Simulation summary

## TlCuZrTe2S (Cmcm)
r2SCAN+rVV10 results
formation energy per atom: -0.84 eV/atom

## LaNiSn (C2/m, No. 12)
r2SCAN results
theoretical electronic band gap: 0.00 eV
lab value: LaNiSn (Pnma): band gap = 0 eV (a metal, no gap)

## Li2Ni12P7 (P-6, No. 174)
r2SCAN results
remark: metallic, and in good metals electrons carry most of the heat
B/G: 3.28
speed of longitudinal sound waves: 6.09 km s⁻¹
transverse speed of sound: 2.84 km s⁻¹
average sound velocity: 3.19 km s⁻¹
Debye temperature TD: 420 K
κL,min: 1.3 W/m·K

## RbAuCl4 (C2/c)
r2SCAN+rVV10 results
volume: 28.1 Å³/atom
lab value: volume = 29.33 Å³/atom (diffraction)